{"compound": "Ta4Nb", "space_group": "R-3m", "method": "PBEsol+DMFT", "theoretical E_g [eV]": 0.00}
{"compound": "M-fergusonite lutetium niobate", "method": "SCAN+rVV10", "theoretical E_g [eV]": 4.05}
{"compound": "CuCNTe", "space_group": "R3m, rhombohedral", "method": "EV93", "theoretical E_g [eV]": 1.49}
{"compound": "D019 Fe3Sn", "space_group": "P63/mmc", "system": "+1% uniaxial strain along [1-100]", "method": "HSE06", "theoretical E_g [eV]": 0.00}
{"compound": "BaSi4O9", "space_group": "P-6c2, hexagonal", "method": "HSE06", "theoretical E_g [eV]": 6.22}
{"compound": "c-hafnium(IV) nitride", "method": "LDA", "theoretical E_g [eV]": 0.90, "experimental value": "band gap = 2.05 eV (soft X-ray absorption and emission spectroscopy)"}
{"compound": "AlB2-type zirconium diboride", "method": "HSE06", "theoretical E_g [eV]": 0.00}
{"compound": "ordered Sc0.25In0.5Al0.25N", "space_group": "R3m, rhombohedral", "method": "LDA", "theoretical E_g [eV]": 1.48}